Calculated properties

BeTa2 [I4/mcm], (110) facet by DFT-r2SCAN → γ_surf 3.1 J m-2
Sr3GaP3 [Cmce] by r2SCAN+rVV10 → elastic shear modulus 30 GPa, Young's modulus of elasticity 75 GPa
SnSr2O4 [Cmce] by DFT-HSE06 → theoretical min. direct gap 4.81 eV, density ρ 5.73 g/cm³, energy above the convex hull of competing phases -11 meV atom⁻¹; vs lab value: optical gap = 4.6 eV (roughly, at an unstated temperature, by optical absorption)
CaRhGa6 [P4/mmm] by phonons alone in r2SCAN, at 300 K → conduction-electron mean free path at room temperature calculated with r2SCAN plus any correction for spin-orbit interaction 7.1 nm, phonon-limited electrical resistivity at room temperature (r2SCAN, including any spin-orbit correction) 21.52 micro-ohm cm
InAgLi2 [F-43m] by G0W0 from r2SCAN → excited-electron lifetime at 2 eV from one-shot GW 4.5 fs, G0W0 electron inelastic mean free path at 2 eV 5.0 nm, G0W0 electron inelastic mean free path at 5 eV 2.26 nm, inelastic lifetime τ of 2 eV holes in the G0W0 approximation 3.9 fs, inelastic mean free path (IMFP) of 2 eV holes from G₀W₀ 3.3 nm
Zn3Mg2SeS4 [I-4m2] by DFT-r2SCAN → electronic dielectric constant 4.81, lowest zone-center optical phonon frequency 60 cm^-1, ω_max(Γ) with LO–TO splitting 406 cm^-1
SnLiP [R-3m] by DFT-r2SCAN → average volume per atom 21 Å^3/atom
La2BaO4 [Cmce], (111) facet by DFT-r2SCAN → γ_surf 0.5 J m-2
ScGeO [P4/nmm], (101) surface by DFT-r2SCAN → workfunction 4.3 eV
SnY4Te3 [Cmmm] by DFT (LDA) → bulk modulus 69 GPa
Ca2P2Se6 [R-3] by r2SCAN+rVV10 → bulk modulus 24 GPa
Cd2SiO4 [R-3] by DFT-r2SCAN → average volume per atom 14 Å^3/atom